DFT results

formula  symmetry  case  functional  remark  result  lab value
WTi3Si3Ge  Pm  neutral Ti vacancy (next to 2 Ge, 4 Si and 6 Ti), 32-atom cell, from the pure elements  PBE  -  formation energy 2.62 eV  -
AgPt<sub>2</sub>Zn  P4/mmm  -  LDA  -  calculated E<sub>gap</sub> 0.00 eV  -
Ba<sub>2</sub>F<sub>2</sub>GaO<sub>4</sub>Sc  I4/mmm  -  PBEsol  -  electron effective mass m* 0.44 m_e  -
IrNiSi<sub>2</sub>  Pmn2<sub>1</sub>  (100) slab, 3.5 Å thin film  PBE  -  average nearest-neighbor distance 2.245 angstrom; extent of the slab's atomic coordinates along the surface normal 1.816 angstrom; minimum nearest-neighbour distance 2.222 angstrom  -
Ba<sub>4</sub>Bi<sub>3</sub>  I-43d  lead-for-bismuth substitution (PbBi), 1 of 12 replaced  r2SCAN  doubtful  density of states within about 0.4 eV of the Fermi energy 0.654 states/eV per atom  -
AlSi<sub>3</sub>Ti<sub>4</sub>  I4/mmm  tantalum-for-titanium substitution (TaTi), x_Ta = 6.25%  PBEsol  -  length of lattice vector a 5.463 angstrom; cell parameter along the c axis 7.745 angstrom; average of the 12 shortest interatomic distances from the doping site 2.747 angstrom; atomic volume change ΔΩ/Ω<sub>0</sub> 0.425 %  -
L12 Pd<sub>3</sub>Ti  -  (111) slab, 6.7 Å thin film  PBEsol  -  density of states within about 0.2 eV of the Fermi energy 0.482 states/eV per atom  -
ordered GaSb<sub>0.25</sub>As<sub>0.75</sub>  P-43m  -  PBEsol  -  ΔH<sub>f</sub> -0.24 eV/atom  -
Y2CSe  R-3m  -  PBEsol  -  length of lattice vector a 3.719 angstrom; cell parameter along the c axis 19.46 angstrom; density 5.747 g/cc; average nearest-neighbor distance 2.611 angstrom; minimum nearest-neighbour distance 2.522 angstrom  -
N<sub>2</sub>TaW  Pmm2  fluorine-for-nitrogen substitution (FN) (next to 4 Ta and 2 W), x_F = 12.5%  PBEsol  -  density of states within about 0.4 eV of the Fermi energy 0.384 states/eV per atom  -
CoFeLi<sub>2</sub>O<sub>4</sub>  C2/m  -  PBEsol  -  minimum nearest-neighbour distance 1.907 angstrom  -
BSb  F-43m  -  PET-MAD-S 1.6 (machine-learned potential)  -  V/N 18.1 Å³ per atom  -
CHfN<sub>2</sub>Ti<sub>2</sub>  Imm2  (010) slab, 6.5 Å thin film  RPBE  -  density of states within about 0.2 eV of the Fermi energy 0.350 states/eV per atom  -
CoPd<sub>3</sub>  Pm-3m  -  rSCAN  -  net spin moment 0.83 μB/atom  CoPd3 (alloy, Fm-3m): saturation moment per atom 0.85 μB (magnetic induction)
In3GaSe3S  P3m1  N substituting for S, under -3% of biaxial strain in the (0001) plane (on the ordered crystal's own axes), 1 in 4  PBE+D3(BJ)  -  length of lattice vector a 3.811 angstrom; cell parameter along the c axis 16.29 angstrom; average of the 3 shortest interatomic distances from the doping site 2.127 angstrom; atomic volume change ΔΩ/Ω<sub>0</sub> -2.357 %  -
β-InSe  -  2D sheet, 2-layer-thick film  PBE+D3(BJ)  -  IP 5.67 eV  -
ordered Sn<sub>0.125</sub>Si<sub>0.875</sub>  R3  -  r2SCAN  -  calculated ε(lowest unoccupied) − ε(highest occupied) 0.066 eV  -
orthorhombic SSn  Pnma  (110) slab, 5.7 Å thin film  PBE  -  EA 4.32 eV  SSn (Pnma): electron affinity 3.65 eV (single crystal, 300 K, XPS and IPES)
Pd6SiGe2  P-6  -  PBEsol  -  density of states within about 0.4 eV of the Fermi energy 0.227 states/eV per atom; excess enthalpy over a mechanical mixture of P-62m Pd<sub>2</sub>Ge and P-62m Pd<sub>2</sub>Si 5.710 meV/atom  -
ordered Ba<sub>1.5</sub>Sr<sub>0.5</sub>InTaO<sub>6</sub>  I4mm  -  MACE-MPA-0 (machine-learned potential)  -  maximum zone-centre phonon frequency ω<sub>max</sub> of the modelled cell 780.5 cm-1  -
orthorhombic IrSi  -  (001) slab, 9.4 Å thin film  LDA  -  work function Φ 4.89 eV  IrSi (Pnma): work function 5.08 eV (photoemission in UHV)
MgO<sub>3</sub>Zn<sub>2</sub>  P-3m1  neutral magnesium-on-zinc antisite defect (MgZn), +3% biaxial strain in the (0001) plane (cubic {111}), 24-atom supercell, referenced to the pure elements  PET-OMat-S (machine-learned potential)  -  formation energy -2.82 eV  -
Br<sub>3</sub>Y  C2/m  2D sheet, layer count 1  PBE+D3(BJ)  doubtful  hole effective mass (harmonic mean over directions) 1.471 m_e  -
ordered In<sub>0.4</sub>Ga<sub>0.4</sub>Al<sub>0.2</sub>As  Cm  (010) slab, 4.1 Å thin film  PBEsol  -  surface energy 0.54 J/m2  -
BTi  Pnma  (001) slab, 4.5 Å thin film  SevenNet-l3i5 (machine-learned potential)  -  surface energy 2.61 J/m2  -
Hf<sub>5</sub>N<sub>8</sub>Si  R-3m  -  HSE06@PBE  -  calculated E<sub>gap</sub> 2.24 eV  -
S<sub>5</sub>SeZn<sub>6</sub>  P3m1  gallium-for-zinc substitution (GaZn) (site 4 of 6), 1 of 18 replaced  r2SCAN  doubtful: it includes the strain energy of another functional's geometry  energy of substitution 1.93 eV  -
BaSr3Si4N8  Cm  -  PBEsol  -  hole effective mass (harmonic mean over directions) 0.826 m_e; excess enthalpy over a mechanical mixture of Cmce BaSiN<sub>2</sub> and Cmce SrSiN<sub>2</sub> 10.87 meV/atom  -
AgCuIn<sub>4</sub>  I422  neutral missing silver atom (VAg), 24-atom simulation cell, with respect to the elemental phases  PBE  doubtful: it includes the strain energy of another functional's geometry  formation energy 0.02 eV  -
zinc-blende CdS  -  (110) slab, 16.7 Å thin film  r2SCAN  -  calculated direct band gap 1.780 eV  bulk CdS (sphalerite, F-43m): band gap 2.42 eV (298 K)
As<sub>2</sub>S<sub>3</sub>  -  2D sheet  revPBE+D3(BJ)  -  EA 3.66 eV  -
GeMgO<sub>2</sub>  Pnma  (001) slab, 5.0 Å thin film  SevenNet-0 (machine-learned potential)  -  surface energy 0.27 J/m2  -